F9 O1 P1 Se1 (Pnma) by HSE06+D3 -> cell volume per atom 13.3 Å³/atom
Ca2 F1 P1 (R-3m) by diffusion Monte Carlo on cohesion (with LDA's fixed nodes, against r²SCAN) -> diffusion Monte Carlo correction to the cohesive energy -0.17 eV/atom
Fe3 Pt2 (I4/mmm) by r2SCAN -> magnetic moment 2.03 μB per atom
Zr21S8 (I4/m), (120) surface by r2SCAN -> surface energy σ 1.69 J m-2
Bi5 Fe2 O12 (100) (C2/m) by r2SCAN -> work function φ 4.36 eV
Zn2TeSe (R3m) by r2SCAN -> heat of formation -0.68 eV/atom
Ca3Al2O6 (I4/mmm) by r2SCAN -> heat of formation -3.25 eV/atom; vs expt.: Ca3Al2O6 (Pa-3): formation enthalpy = -3590 kJ/mol, or -3.38 eV/atom (298 K, thermochemical tables)
Ac1 Bi3 S6 (P21/m) by r²SCAN+rVV10 -> calculated density 6.84 g cm⁻³, E_compound − E_competing phases 18 meV atom⁻¹, cohesive energy per atom 3.96 eV/atom
B1 C4 Cu1 N4 (221) (P-43m) by r2SCAN (remark: perhaps lowered by a distortion) -> surface energy σ 0.36 J m-2
pyrochlore Ca2Ru2O7 by HSE06 -> magnetic moment 0.00 μB per atom
Co2 Re1 (100) (Fd-3m) by r2SCAN -> work function φ 4.35 eV
CaNi4In6 (P-6m2), (20-21) surface, no spin by r2SCAN -> surface energy σ 0.94 J m-2